DFT results

We ran r²SCAN on B2Co2Gd (space group I4/mmm) and found that its mean atomic volume is 12.0 Å^3/atom.
When RbLiAl2Se4 (space group Pma2) is calculated with HSEsol, the mean atomic volume is 28.3 Å^3/atom.
We ran r²SCAN+rVV10 on Li4N6Sr3V2 (space group C2/m) and found that its mean atomic volume is 13.0 Å^3/atom.
When FeMoO6Sr2 (space group I4/m) is calculated with r²SCAN+U, the mean atomic volume is 12.3 Å^3/atom. As measured, FeMoO6Sr2 (I4/mmm) has a volume of 12.28 Å³/atom (diffraction).
We ran r²SCAN+rVV10 on RbScInSe3 (space group C2/m) and found that its mean atomic volume is 30.3 Å^3/atom.
We ran r²SCAN+rVV10 on Eu(OCN)2 (space group Fdd2) and found that its mean atomic volume is 13.8 Å^3/atom.
When alpha-AlNaO2 (space group R-3m) is calculated with r²SCAN0, the mean atomic volume is 9.2 Å^3/atom.
When AsOsTa (space group F-43m) is calculated with GGA-PBE, the mean atomic volume is 18.2 Å^3/atom.